formula, symmetry, system, method, remark, result, expt.
AlInGa4N6, Cm, -, MACE-MPA-0+D3(BJ) (machine-learned potential), -, polycrystalline longitudinal elastic wave velocity vl 7.044 km/s; isotropic aggregate VS 4.025 km/s; elastic Debye temperature θD 583.9 K, -
InN, F-43m, -, PET-MAD-S 1.6 (machine-learned potential), -, cell volume per atom 15.6 A^3/atom, InN (P63mc): volume = 15.39 Å³/atom (diffraction)
cubic ReO3, Pm-3m, -, r2SCAN meta-GGA, doubtful, average DOS within approximately ±0.4 eV of the Fermi level 0.249 states/eV per atom, -
HfC (10-10) surface, P63mc, 9.8 Å thick film, HSE06 hybrid DFT, "doubtful: the step to a band edge, which was taken from another method's bands, may not hold here", EA 3.30 eV, -
Sn3GeSi8, P1, -, r2SCAN meta-GGA, -, computed Eg 0.51 eV, -
Ge4Si3C, P3m1, -, TPSS, -, average DOS within approximately ±0.4 eV of the Fermi level 0.124 states/eV per atom, -
Bi2SeTe2, -, 2D sheet, revPBE+D3(BJ), -, ionization energy 5.29 eV, -
LiScTe4, P21/c, "Bi on the Te site (Bi_Te) (next to 1 Li, 2 Sc and 1 Te), 1 in every 16 substituted", GGA-PBEsol, "doubtful: the moment doesn't fit the electron count, so bands are partly filled on this k-mesh", net μ_spin per cell 0.555 μB; largest local magnetic moment (spin contribution) 0.096 μB, -
ordered Ge0.8Sn0.2, Imm2, -, GGA-PBEsol, -, ρ 5.423 g cm⁻³; mean nearest-neighbor separation 2.491 Å; lattice constant a 4.135 Å; b lattice parameter 20.73 Å; cell parameter along the c axis 5.845 Å; mean bond length at the Sn site for 4-fold coordination 2.622 Å, -
AlN, Fm-3m, "(110) surface, 15.7 Å film", GGA-PBE, -, ionization energy 4.53 eV, "AlN (P63mc): ionisation energy = 9.5 eV (air-exposed epitaxial film, unchanged after sputter and anneal, synchrotron ARUPS)"
Ti2IrPtSi4, Pm, "Mg on the Ti site (Mg_Ti) (site 2 of 2), 1 in every 8 substituted", GGA-PBEsol, -, substitution energy E_sub 1.81 eV, -
zinc-blende HgSe, -, -, PET-OMAD-S (machine-learned potential), -, K0 49 GPa, bulk modulus = 50 GPa
AgNO2, Imm2, "2D sheet, 2-layer stack", rev-vdW-DF2, -, cleavage energy Ecl 0.36 J/m², -
zinc-blende GaAs, -, -, revPBE, -, K0 52 GPa, bulk modulus = 75 GPa (cubic)
Zr3WTiC5, R3m, "neutral W-on-Zr antisite (W_Zr) (site 2 of 3), supercell size: 30 atoms", r2SCAN meta-GGA, "doubtful: the cells may differ in a second way, such as a distortion that only some of them made, so their differences needn't come from the stated change", average DOS within approximately ±0.4 eV of the Fermi level 0.219 states/eV per atom, -
Al6P2AsSb3, Pmm2, "Cd on the Al site (Cd_Al) (site 5 of 6), 1 in every 24 substituted", PW91, doubtful, net μ_spin per cell 0.029 μB; largest local magnetic moment (spin contribution) 0.003 μB, -
ordered Sn0.5Si3.5GeC3, Pm, "Sb on the Si site (Sb_Si) (site 4 of 7), 1 in every 14 substituted", GGA-PBEsol, -, lattice constant a 5.822 Å; b lattice parameter 3.201 Å; cell parameter along the c axis 11.64 Å; average nearest-neighbor distance at the 2-coordinate dopant site 2.229 Å; volume change per atom 2.137 %, -
PbSnTe2 (11-20) surface, R-3m, 9.0 Å thick film, GGA-PBEsol, -, ionization energy 4.59 eV, -
In2GaP2As (010) surface, Imm2, 18.4 Å thick film, HSE06@PBE, -, EA 3.87 eV, -
C49 HfSi2, Cmcm, "(001) surface, 3.6 Å film", GGA-PBEsol, -, surface formation energy 1.83 J/m², -
Si6SnC5, P31m, -, GGA-PBEsol, -, polycrystalline longitudinal elastic wave velocity vl 8.944 km/s; isotropic aggregate VS 5.409 km/s; elastic Debye temperature θD 766.0 K, -
Mo3TeSe5, -, 2D sheet, PW91, doubtful: it includes the strain energy of another functional's geometry, formation enthalpy -0.60 eV atom⁻¹, -
TiSi (010) surface, Cmmm, 6.2 Å thick film, DFT-LDA, doubtful: it includes the strain energy of another functional's geometry, surface formation energy 1.48 J/m², -
L12 MnNi3, -, -, GGA-PBE, -, average DOS within approximately ±0.4 eV of the Fermi level 1.009 states/eV per atom; spin polarization around the Fermi energy 14.66 %; largest local magnetic moment (spin contribution) 3.050 μB, "ordered moment = 3.18 μB (Cu3Au type, ordered, for Mn, 298 K, neutron diffraction)"
rock-salt YN, Fm-3m, -, GGA-PBE, -, lattice constant a 4.906 Å; ρ 5.790 g cm⁻³; mean nearest-neighbor separation 2.453 Å; minimum nearest-neighbour distance 2.453 Å, "a = 4.877 Å (NaCl type, 296 K), density = 5.9 g/cm³ (cubic, theoretical density)"
MoCrC2 (10-10) surface, P-3m1, 9.7 Å thick film, r2SCAN meta-GGA, doubtful, vacuum work function 4.50 eV, -
Cs3ZnBr5, I4/mcm, "Al on the Zn site (Al_Zn), 1 in every 4 substituted", GGA-PBEsol, -, net μ_spin per cell 1.001 μB; largest local magnetic moment (spin contribution) 0.212 μB, -
BiSbSeTe2, R3m, "2D sheet, 2-layer stack", PBE+D3(BJ), -, computed Eg 0.42 eV, -
SrCuP, P63/mmc, "Ni substituting for Cu, 12.5% Ni", RPBE, -, average DOS within approximately ±0.4 eV of the Fermi level 0.189 states/eV per atom, -
BN, P-6m2, "sheet, 2 layers", r2SCAN+rVV10, -, cleavage energy Ecl 0.40 J/m², -
2H-LiNbS2 (11-20) surface, P63/mmc, 8.3 Å thick film, HSE06 hybrid DFT, -, EA 3.77 eV, -
YCu (110) surface, Pm-3m, 9.7 Å thick film, DFT-LDA, -, average DOS within approximately ±0.2 eV of the Fermi level 0.831 states/eV per atom, -